Simulation summary

| compound | space group | system | functional | remark | result | observed |
|---|---|---|---|---|---|---|
| In4B4P2Sb5As | No. 42 | - | MS-PBEl | doubtful: it includes the strain energy of another functional's geometry | formation enthalpy 0.25 eV atom⁻¹ | - |
| Zr2Co2Cu | No. 127 | - | HSE | doubtful: it includes the strain energy of another functional's geometry | formation enthalpy 0.05 eV atom⁻¹ | - |
| LaAlWO6 | No. 149 | - | r²SCAN+D3(BJ) | doubtful | harmonic mean of the directional hole effective masses 1.610 m_e | - |
| MgZn4CdHg4Se4Te6 | P1 | - | GGA-PBEsol | - | formation energy referenced to the P1 phases of Zn2CdHg2Se2Te3 and MgZn2Hg2Se2Te3 -2.563 meV atom⁻¹ | - |
| HHgOF | No. 19 | Zn-on-Hg substitution (Zn_Hg), 1 out of 8 | rev-vdW-DF2 | doubtful: it includes the strain energy of another functional's geometry | substitution energy E_sub -2.37 eV | - |
| MnGa12 | No. 204 | - | r²SCAN | - | a-axis lattice constant 7.617 Å; density ρ 6.701 g/cm^3; average nearest-neighbor distance ⟨dNN⟩ 2.764 Å; avg. distance from Ga to its 11 NNs 2.844 Å | - |
| In3Ga4Ge2 (10-10) | No. 189 | 18.8 Å thick | r²SCAN | - | electronic DOS in a window of about ±0.2 eV centered on the Fermi energy 0.383 states/eV per atom | - |
| TiSnSSe3 | Cm | sheet, 1 layer | r²SCAN+D3(BJ) | - | average nearest-neighbor distance ⟨dNN⟩ 2.552 Å; thickness between the outermost atoms 3.138 Å; a-axis lattice constant 3.630 Å; lattice parameter b 12.91 Å | - |
| MgLa2SnO6 | R-3 | Hf substituting for La, 1 in 6 | GGA-PBEsol | - | total spin moment per cell 1 Bohr magnetons; maximum local spin moment 0.306 Bohr magnetons | - |
| Cs2RbI3 (100) | No. 71 | 8.0 Å thick | r²SCAN | - | conduction band minimum below the vacuum level 1.33 eV | - |
| Mg2LaPd2 | No. 139 | Ce-on-La substitution (Ce_La), 1 out of 5 | GGA-PBEsol | - | substitution energy E_sub 0.69 eV | - |
| Co3Si | P63/mmc | Cu substituting for Co, 1 in 18 | GGA-PBEsol | - | electronic DOS in a window of about ±0.4 eV centered on the Fermi energy 1.331 states/eV per atom | - |
| NbCrB8 | No. 12 | - | SOGGA11 | - | mean atomic volume 8.4 Å3/atom | - |
| Ta2NbW4 | Cm | neutral Nb-on-Ta antisite (14-fold site), 28-atom cell, from the pure elements | r²SCAN+D3(BJ) | - | formation energy 0.03 eV | - |
| tetradymite-type Bi2Te2Se | - | - | DD-r²SCANH | - | calculated largest Eg near the Fermi energy 0.747 eV; calculated gap between the highest occupied and lowest unoccupied levels 0.747 eV | band gap = 0.3 eV (n-type) |
| Li2SrSnSe4 | I-42m | (100) surface, 3.5 Å film | HSE | - | average nearest-neighbor distance ⟨dNN⟩ 2.527 Å; distance between the top and bottom atomic planes of the slab 2.541 Å; shortest interatomic distance d_min 2.419 Å | - |
| Ti6In2N | No. 164 | neutral In vacancy (V_In), 27-site supercell | AM05 | - | electronic DOS in a window of about ±0.4 eV centered on the Fermi energy 1.261 states/eV per atom | - |
| CuV2F12 | - | sheet | LDA+U | - | maximum local spin moment 0.772 Bohr magnetons | - |
| TiRuO3 (001) | No. 11 | 13.4 Å thick | GGA-PBEsol | - | conduction band minimum below the vacuum level 4.60 eV | - |
| TiCo2Al2 | I4/mmm | - | LDA (VWN) | - | electronic DOS in a window of about ±0.4 eV centered on the Fermi energy 1.041 states/eV per atom; spin polarisation in the vicinity of the Fermi level -31.15 %; maximum local spin moment 1.288 Bohr magnetons | - |
| Cs2CuMnCl6 | No. 139 | - | GGA-PBEsol | without LO-TO splitting | highest-frequency Γ mode without LO–TO splitting 333 cm⁻¹ | - |
| MgScNi | P-62m | - | MACE-MPA-0 (machine-learned potential) | - | frequency of the lowest Γ-point optical mode (negative values denote imaginary frequencies) 98.22 cm⁻¹ | - |
| LaZn3Si (100) | No. 107 | 6.2 Å thick | BEEF-vdW | doubtful: it includes the strain energy of another functional's geometry | surface energy γ 1.15 J/m² | - |
| ZrSn3S8 | P-3m1 | P substituting for S (site 4 of 4), 1 in 24 | HSE06+D3(BJ) | - | calculated largest Eg near the Fermi energy 0.979 eV; calculated gap between the highest occupied and lowest unoccupied levels 0.979 eV; total spin moment per cell 1 Bohr magnetons; maximum local spin moment 0.306 Bohr magnetons | - |
| Sr4YSe5 | No. 87 | S-on-Se substitution (S_Se) (next to 4 Sr and 2 Y), 1 out of 15 | HSE | - | substitution energy E_sub -0.11 eV | - |
| MoRh3Al2 | No. 123 | Cu-on-Rh substitution (Cu_Rh) (13-fold site), 1 out of 12 | r²SCAN+rVV10 | - | electronic DOS in a window of about ±0.4 eV centered on the Fermi energy 0.421 states/eV per atom | - |
| BaSeP2O8 | No. 12 | - | SevenNet-0 (machine-learned potential) | - | formation enthalpy -1.97 eV atom⁻¹ | - |
| CaCu2Si (11-20) | No. 166 | 8.1 Å thick | HSE | - | calculated E_gap 0.00 eV | - |
| Ta5NbRh2 | P-4m2 | - | HISS | - | electronic DOS in a window of about ±0.4 eV centered on the Fermi energy 0.427 states/eV per atom | - |
| γ-GaSe | R3m | Ta substituting for Se (site 1 of 2), 7.14% Ta | rev-vdW-DF2 | - | calculated largest Eg near the Fermi energy 0.247 eV; calculated gap between the highest occupied and lowest unoccupied levels 0.000 eV | undoped GaSe (R3m): band gap = 2.1 eV (Photoluminescence) |
| ditantalum nitride (Ta2N) | No. 162 | Mo-on-Ta substitution (Mo_Ta), 1 out of 18 | r²SCAN | - | substitution energy E_sub 1.06 eV | - |
| MnFe2Ni (100) | No. 139 | 3.5 Å thick | GGA-PBEsol | - | vacuum work function 4.27 eV | - |